Compound; Space group; Case; Functional; Remark; Calculated band gap [eV]; measured
ordered TiTa0.5Nb0.5Ru2; P4/mmm; -; rev-vdW-DF2; -; 0.00; -
B2S2Te9; C2; -; HSE06+D3(BJ); -; 0.00; -
Al6BAs7; R3m; -; HSE06; -; 1.03; -
Ga2AlBSb4; P3m1; -2% biaxial strain in the (0001) plane; HSE06; -; 0.00; -
MgPd2Ag; P4/mmm; in the unit cell of MgPd2Zn; r2SCAN+rVV10; -; 0.00; -
Nb5Ag; Cmmm; +3% strain along the [100] axis, no transverse cell relaxation; PBEsol; -; 0.00; -
Hg6S2Te3Se; Cm; in the unit cell of Cd6S2Te3Se; r2SCAN; -; 0.00; -
Zn4AsPN6; Cm; -1% (010) biaxial strain; MVS; -; 2.95; -
Na2YScSeS3; Pm; -; PBEsol; -; 1.64; -
ordered Sn0.5Si0.5HfO4; P2/m; -; SCAN; -; 2.87; -
orthorhombic Ba2In2O5; -; +1% (001) biaxial strain; r2SCAN+D3(BJ)-ATM; -; 1.35; Ba2In2O5 (Ima2): optical gap 2.94 eV (at an unstated temperature, by diffuse reflectance spectroscopy, on a polycrystal)
Cs2CaCd2S4; C2/m; in the unit cell of Cs2CaCd2Se4; GW (G0W0@r2SCAN); -; 3.35; -
wurtzite SiGe; P63mc; -; r2SCANh; -; 1.09; Si0.5Ge0.5 (alloy, amorphous): optical gap 1.43 eV (film, hydrogenated a-Si,Ge:H, about 50 at.% Ge, magnetron sputtered, Tauc plot)
InGaAlSb3; C2221; -; HSE06; -; 1.01; -
MnCo3Ga2; P2/m; -; HSE06; doubtful: it relaxed to a cell whose proportions differ from the given one's by over 8%; 0.00; -
CaPbF6; R-3; -; QSGW; -; 9.77; -
Lu2C3N6; C2/m; -; B3PW91; -; 3.96; -
NaPtPS4; I4/mcm; under an applied pressure of 1 GPa; PBEsol; -; 1.29; -
AgCuZnSiTe4; I-4; -; rSCAN; -; 0.42; -
Li2Al; Cmcm; -; OFR2; -; 0.00; -
Ge2Y2S5; P-3m1; -; LDA; -; 0.74; -
Au2Pd; I4/mmm; -; vdW-DF3-opt2; -; 0.00; -
GaO; Immm; -; DSH; -; 3.88; -
CsVCl6; R-3; -; PBEsol; -; 0.98; -